DFT results

PET-OMAD-S (machine-learned potential) predicts that zinc blende GaP (+2% biaxial strain parallel to (110), zero out-of-plane strain) has a strain energy of 9.253 meV/atom and an average of the two in-plane principal stresses (tension taken as positive) of 3.532 GPa.

SevenNet-l3i5 (machine-learned potential) gives TiNb2N3 in C2/m ((001) plane strained biaxially by +0.5%) a volume per atom of 10.6 Å³ per atom.

DFT-PBE gives Hf5ZrN6 in C2/m a mean density of states in a window of roughly ±0.4 eV centred on EF of 0.301 states/eV per atom.

PET-MAD-S 1.6 (machine-learned potential) predicts that CuBi in P6_3/mmc (+1.2% uniaxial strain parallel to [1-100]) (remark: without LO-TO splitting) has a top zone-centre optical mode of 182 1/cm.

DFT-PBEsol predicts that TiSi2O6 in C222 (+0.75% biaxial strain in the (001) plane) (remark: doubtful) has a harmonic average of the effective mass of holes over crystal directions of 2.184 mₑ.

PBEsol+D3(BJ) predicts that LiCu2 in P-3m1 (at the lattice parameters of LiAg2) has a mean density of states in a window of roughly ±0.2 eV centred on EF of 0.358 states/eV per atom and a Fermi velocity averaged over the Fermi surface of 8.752 10⁵ m/s.

MACE-MPA-0 (machine-learned potential) predicts that Sc5B2N7 in C2/m has a volume per atom of 11.2 Å³ per atom.

DFT (LDA) gives SnO in Fm-3m a volume per atom of 15.6 Å³ per atom. Experiment gives SnO (P4/nmm) a volume of 17.46 Å³/atom (diffraction).

DFT (r2SCAN) predicts that Pb2SSe in P2/m (remark: doubtful) has an electron effective mass of 0.16 mₑ.

GW (G₀W₀@PBEsol) predicts that Li2HfO3 in C2/m ((001) plane strained biaxially by +3%) has a calculated VBM–CBM gap of 6.24 eV.

DFT-PBE predicts that CsMn2P2 in I4/mmm ((110) plane strained biaxially by -1.5%) has a volume per atom of 21.0 Å³ per atom. As measured, unstrained CsMn2P2 (I4/mmm) has a volume of 23.87 Å³/atom (diffraction).

PET-MAD-S 1.6 (machine-learned potential) gives Sn6S3Se2Te in P4/mmm (remark: without LO-TO splitting) a top zone-centre optical mode of 184 1/cm.

DFT-PBE predicts that B2 NiAl in Pm-3m (+1.6% biaxial strain in the (111) plane) has a lowest optical phonon frequency at Γ (imaginary shown as negative) of 270.7 1/cm.

DFT (r2SCAN) gives Pb3SiSe in P3m1 a volume per atom of 30.8 Å³ per atom.

DFT-PBE predicts that Na2LiAs3S6 in P2/m has an enthalpy of formation of -0.39 eV atom⁻¹.

DFT-PBEsol predicts that HfMn6Sn6 in P6/mmm has a volume per atom of 16.6 Å³ per atom.